Simulation summary

According to r2SCAN meta-GGA, Mg₂SiS₄ (Fd-3m) has a volume of 18.8 Å³ per atom.
According to GGA-PBEsol, ScHfO (P4/nmm) has a volume of 14.5 Å³ per atom.
At the WC level, Na2MoOF5 (I4mm) shows a volume of 14.9 Å³ per atom.
According to GFN1-xTB (tight binding), TiPt₈ (I4/mmm) has a volume of 16.8 Å³ per atom. When it is measured, the volume is 14.96 Å³/atom (diffraction).
According to GGA-PBEsol, TiSn₂ (I4/mcm) has a volume of 21.6 Å³ per atom.
According to OFR2, GaAlAsSb (Pmm2) has a volume of 25.6 Å³ per atom.
At the HISS level, Ti₂Sn (P6₃/mmc) shows a volume of 17.7 Å³ per atom. When Ti2Sn (P63/mmc) is measured, the volume is 17.81 Å³/atom (diffraction).
At the HSE06 hybrid DFT level, NbMo₂Al₉ (Fmmm) shows a volume of 15.1 Å³ per atom.